DFT results

Formula; Symmetry; Method; Result; lab value
CaPt2In7; I4/mmm, No. 139; r2SCAN; "Ca 3d PDOS at EF (states/eV/Ca atom) 0.33; Pt 5d PDOS at EF (states/eV/Pt atom) 0.15; In 5s PDOS at EF (states/eV/In atom) 0.056; In 5p PDOS at EF (states/eV/In atom) 0.26"; -
Sc6SiAs2Se3; C2/m; r2SCAN; "interband part of Im ε(ω) at a photon energy of 3 eV 8.9; interband part of Im ε(ω) at a photon energy of 5 eV 8.8"; -
ZrRhIrZn; F-43m, No. 216; r2SCAN; "average atomic basin volume of zirconium from Bader analysis 11.8 Å3; average atomic basin volume of rhodium from Bader analysis 17.8 Å3; average atomic basin volume of iridium from Bader analysis 21.0 Å3; average atomic basin volume of zinc from Bader analysis 11.5 Å3"; -
NaCl-type DySe; -; r2SCAN; "CIELAB lightness 84; CIE a* 1; yellowness (b*) 46; metric chroma C*ab 46"; -
LaCrRuO6; P-1, No. 2; r2SCAN+U; "electron density-of-states effective mass 15 m_0; effective density of states in the conduction band at 300 K 1.5e+21 per cm³; energy separation to the next conduction band of the same spin 0.00 eV; effective hole mass 8.0 m_0; hole density-of-states effective mass 7.9 m_0; NV (300 K) 5.6e+20 per cm³"; -
Zr11Sb18; I-42d, No. 122; r2SCAN; "interband part of Im ε(ω) at a photon energy of 3 eV 19; interband part of Im ε(ω) at a photon energy of 5 eV 12"; -
LaSnF5; C2/c, No. 15; r2SCAN+SOC; electronic band gap at the r2SCAN+SOC level 4.39 eV; -
Zr2MoPt; P4/mmm, No. 123; r2SCAN; mean interband ε″ (800–2500 nm) 45; -
Fe2Zn; P-3m1; r2SCAN; "unscreened intraband plasma energy 6.56 eV; minimum Drude plasma frequency over polarization directions 6.47 eV; lowest plasmon frequency 15.35 eV; plasmonic quality factor −ε1/ε2 at 633 nm 0.09; solar absorptivity of the opaque material 38 %; light transmittance τv of a 10 nm layer 26 %"; -
ThCoBi; F-43m, No. 216; r2SCAN shifted to the HSE06 gap+SOC; "long-wavelength refractive index 4.37; high-frequency dielectric constant 19.1; refractive index at 589 nm 4.97; optical absorption edge at 1 μm⁻¹ (direct transitions only) 1.43 eV; calculated excess of the optical onset over the energy gap 0.44 eV; optical absorption edge at 10 μm⁻¹ (direct transitions only) 1.72 eV"; -
MnCu5Zn6; Immm, No. 71; r2SCAN; "volume scaling exponent of the magnetic moment 0.42; B 125 GPa"; -
KLaRhO3; C2/m, No. 12; r2SCAN; magnetic moment per atom 0.00 Bohr magnetons per atom; -
SrRh2Zn3; P6/mmm; r2SCAN; "occupation n_4d per Rh atom 8.9; DOS-weighted average of E − EF over occupied Rh 4d states -1.86 eV; occupation n_3d per Zn atom 10; DOS-weighted average of E − EF over occupied Zn 3d states -7.07 eV"; -
orthorhombic-I ZrO2; Pbca; HSE06; "calculated smallest direct gap 5.17 eV; calculated band-gap energy (incl. SOC) 5.17 eV"; "ZrO2 (monoclinic, P21/c): smallest direct gap 5.3 eV (electron energy loss spectroscopy); ZrO2 (phase not stated): band gap 5.8 eV (gate oxide)"
La2RhPt; Amm2, No. 38; r2SCAN; "mean net atomic charge of La from Bader analysis 1.40 e; mean net atomic charge of Rh from Bader analysis -1.28 e; mean net atomic charge of Pt from Bader analysis -1.52 e"; -
Li2Mg2TeO6; C2/m, No. 12; r2SCAN; formation energy from the elements -2.16 eV/atom; -